Formula; Symmetry; Case; lab value; Theory; Remark; Result
tetragonal V2RhAl2; I4/mmm, No. 139; -; -; DFT (r2SCAN); -; "Re(ε) at 633 nm 6.5; ε_2 at 633 nm 20"
orthorhombic U3O8; Cmmm, No. 65; -; U3O8 (Amm2): Young's modulus = 172.2 GPa (293 K), density = 8.38 g/cm³; r2SCAN+U; -; "shear modulus G 64.7 GPa; Young's modulus 174 GPa; Poisson ratio 0.34; volumetric mass density 8.28 g/cm3; bulk modulus of elasticity 178 GPa; Ranganathan–Ostoja-Starzewski anisotropy index 4.7"
LiBaPu2N4; Cmcm; -; -; DFT (r2SCAN); -; "J_s 0.68 T; spin polarisation P(E_F) 100 %"
monoclinic C16H14N4O6; C2/c, No. 15; -; -; hybrid DFT (HSE06); -; "calculated direct gap E_g^dir 2.41 eV; calculated E_gap with SO coupling 2.34 eV"
monoclinic CsEr5S8; C2/m, No. 12; -; -; hybrid DFT (HSE06); 4f levels left out; calculated direct gap E_g^dir 3.16 eV
monoclinic K5CaTaP4; Cc, No. 9; -; -; r2SCAN+rVV10; -; "density of states effective mass for electrons 3.6 m_0; effective density of states for electrons at T = 300 K 1.7e+20 cm⁻³; energy separation between the two lowest conduction bands 0.28 eV; hole effective mass 5.3 m_0; DOS effective mass m*_DOS (holes) 6.6 m_0; effective density of states in the valence band at 300 K 4.3e+20 cm⁻³"
monoclinic Cs3YSc2Se6; C2/m, No. 12; -; -; r2SCAN+rVV10; -; "density of states effective mass for electrons 1.4 m_0; effective density of states for electrons at T = 300 K 4e+19 cm⁻³; energy separation between the two lowest conduction bands 0.35 eV; hole effective mass 0.71 m_0; DOS effective mass m*_DOS (holes) 1.4 m_0; effective density of states in the valence band at 300 K 4.1e+19 cm⁻³"
tetragonal Cs2WI2Cl4; I4/mmm, No. 139; -; -; r2SCAN+U+rVV10; -; "V_zz at the Cs nucleus 4.19 ×10²¹ V/m²; cesium electric field gradient (EFG) asymmetry parameter 0.00; magnitude of the Cs quadrupole coupling constant 0.348 MHz; Cs NQR frequency ν_NQR (highest line) 0.075 MHz; V_zz at the W nucleus -19.2 ×10²¹ V/m²; tungsten electric field gradient (EFG) asymmetry parameter 0.00"
orthorhombic CaPd4As2; Cmmm, No. 65; -; -; DFT (r2SCAN); -; "average Bader volume of Ca 13.7 Å^3; average Bader volume of Pd 18.3 Å^3; average Bader volume of As 18.7 Å^3"
monoclinic CaAl2F8; C2/c, No. 15; -; -; r2SCAN + spin-orbit coupling; -; "SOC-induced valence-band spin splitting 0.00 meV; valence-band spin-splitting coefficient α 0.00 eV Å; spin splitting Δ_CB 0.00 meV; conduction-band spin-splitting coefficient α 0.00 eV Å"
monoclinic CaMgCl4; P2/m, No. 10; -; -; r2SCAN+rVV10 shifted to the HSE06 gap; -; "RI (long-wavelength limit) 1.69; optical permittivity ε_opt 2.85; refractive index at 589 nm 1.71; Δn(λ → ∞) 0.038; double refraction for 589 nm light 0.041; Abbe number V_d 49"
orthorhombic FeScO3; Pnma, No. 62; -; FeScO3 (R3c): Néel temperature = 545 K; DFT (r2SCAN); -; "Néel temperature 599 K; mean-field ordering temperature 832 K; asymptotic Curie temperature -785 K; bandwidth of spin-wave excitations 96 meV; largest spin-wave velocity 33 km/s; lowest magnon velocity 27 km/s"
tetragonal Ru2IrGa4; I4/mmm, No. 139; -; -; DFT (r2SCAN); -; atomic volume 15 Å³ per atom
Y4GeCBi; Cmcm; -; -; DFT (r2SCAN); -; "volume-specific absorption cross-section σ_abs/V of a small sphere in H₂O (400–700 nm) 14 μm²/μm³; volume-specific absorption cross-section σ_abs/V of a small sphere in H₂O (700–1350 nm) 7.7 μm²/μm³"
rhombohedral BaCa6O(PO4)4; R-3m, No. 166; -; -; DFT (r2SCAN); -; "Ba 5p orbital occupancy per atom 5.9; occupied Ba 5p band center relative to the valence band maximum -11.01 eV; P 3p orbital occupancy per atom 1.0; occupied P 3p band center relative to the valence band maximum -5.61 eV; O 2p orbital occupancy per atom 5.2; occupied O 2p band center relative to the valence band maximum -3.18 eV"
PdPtS2; Pmna; -; -; r2SCAN + spin-orbit coupling; -; "SOC-induced valence-band spin splitting 0.00 meV; valence-band spin-splitting coefficient α 0.00 eV Å; spin splitting Δ_CB 0.00 meV; conduction-band spin-splitting coefficient α 0.00 eV Å"
Rb2AgAmBr6; C2/m; -; -; r2SCAN+rVV10 shifted to the HSE06 gap; -; "n(589 nm) at 7° from c 2.08; refractive index along the b axis at 589 nm 2.13; refractive index at 589 nm nearly normal to the bc plane 2.82"
tetragonal Sc2Ni2Pt; P4/mbm, No. 127; -; -; DFT (r2SCAN); -; "unscreened free-carrier plasma energy ħω_p 3.97 eV; lowest bulk plasmon energy 11.91 eV; localized surface plasmon resonance quality factor −ε_1/ε_2 at 633 nm 0.31; solar absorptance α_s (opaque) 39 %; T_vis of a 10 nm film 24 %; width of the hyperbolic frequency range 0.00 eV"
tetragonal MgGaAlS4; I-4, No. 82; -; -; DFT (r2SCAN); -; "elastic stiffness C11 64.7 GPa; elastic stiffness C12 28.9 GPa; elastic stiffness C13 38.1 GPa; elastic stiffness C33 62.0 GPa; elastic stiffness C44 37.7 GPa; elastic stiffness C66 31.1 GPa"
orthorhombic Ag2BiO3; Pnn2, No. 34; -; -; DFT (r2SCAN); -; "shear modulus G 12.7 GPa; Young's modulus 36.5 GPa; Poisson ratio 0.44; volumetric mass density 8.60 g/cm3; bulk modulus of elasticity 105 GPa; Ranganathan–Ostoja-Starzewski anisotropy index 6.3"
La3Fe4Al2; C2/m; -; -; DFT (r2SCAN); -; formation enthalpy 0.0 eV atom⁻¹
monoclinic Ti10C9; C2/c, No. 15; -; -; DFT (r2SCAN); -; "average QTAIM charge of Ti 1.69 e; average QTAIM charge of C -1.87 e"
W2NiIr; Pmm2; 193Ir Mössbauer spectrum; -; DFT (r2SCAN); -; Ir IS vs. Ir metal 1.28 mm/s
C4H4Mo2N2O6; Pbca; -; -; r2SCAN+rVV10; -; "magnitude of the N quadrupole coupling constant 4.10 MHz; N NQR frequency ν_NQR (highest line) 3.52 MHz"